DFT results

DFT-PBEsol gives monoclinic Ni4CuAgAl6 (C2/m) (lattice parameters set to Ti4CuAgAl6 values) a DOS near E_F (about ±0.4 eV) of 0.459 states/eV per atom.
DFT-r2SCAN gives tetragonal Be2ZnHgSe4 (I-4) a total (electronic + ionic) dielectric constant of 11.
DFT-r2SCAN gives hexagonal ZnTe (zinc telluride) (P63mc) (P = 1 GPa) a cell volume per atom of 28 A^3/atom. In experiments on ZnTe (F-43m) at ambient pressure, the volume is 28.22 Å³/atom (diffraction).
DFT-r2SCAN predicts that orthorhombic CaSr3S4 (Cmmm) has a crystal density of 3.381 g/cm^3, a mean nearest-neighbour (NN) spacing of 2.954 Å, a lattice parameter a of 8.431 Å, a lattice constant b of 11.92 Å, a cell parameter along the c axis of 4.215 Å and a mean distance d_avg of the 6 nearest atoms from the Ca site of 2.929 Å.
DFT (LDA) gives TiRh7 (Fm-3m) a DOS near E_F (about ±0.2 eV) of 0.823 states/eV per atom.
DFT-r2SCAN gives monoclinic Ca2NbN3 (C2/c) a formation energy of -1.4 eV atom⁻¹.
MACE-MPA-0 (machine-learned potential) gives tetragonal Zr2VAuN (P4/mmm) a formation energy of -0.9 eV atom⁻¹.
DFT-r2SCAN gives cubic Ba2ErTaO6 (Fm-3m) a total magnetic moment per atom of 0.3 Bohr magnetons per atom.
r²SCAN+rVV10 predicts that Ga2SnSiSe2 (R3m) has a cell volume per atom of 26 A^3/atom.
vdW-DF3-opt1 gives rhombohedral Ti6GaN (R-3) a DOS near E_F (about ±0.2 eV) of 1.007 states/eV per atom.
DFT (LDA) gives Pd4AlGa3 (Im-3m) (remark: doubtful: it includes the strain energy of another functional's geometry) a ΔH_mix relative to PdAl (Pm-3m) and PdGa (Pm-3m) of 6.546 meV per atom.
HSEsol predicts that Sr2AgAuNi2Si4 (C222) has a DOS near E_F (about ±0.2 eV) of 0.376 states/eV per atom.
evGW@r²SCAN predicts that trigonal Cs4Sn3PbSb4 (P3m1) ((10-10) in-plane biaxial strain of -0.8%) has a computed minimum vertical band gap of 0.405 eV.
DFT (LDA) predicts that monoclinic W2SnS3Se3 (Cm) has a computed energy gap of 0.3 eV.
DFT-r2SCAN predicts that orthorhombic InGaMgO4 (Imma) has a reciprocal of the direction-averaged inverse hole effective mass of 1.383 mₑ.
r²SCAN+D3(BJ) predicts that trigonal VPtS2Se2 (P3m1) has a crystal density of 6.588 g/cm^3, a mean nearest-neighbour (NN) spacing of 2.427 Å, a lattice parameter a of 3.519 Å, a cell parameter along the c axis of 11.01 Å and a mean distance d_avg of the 6 nearest atoms from the V site of 2.465 Å.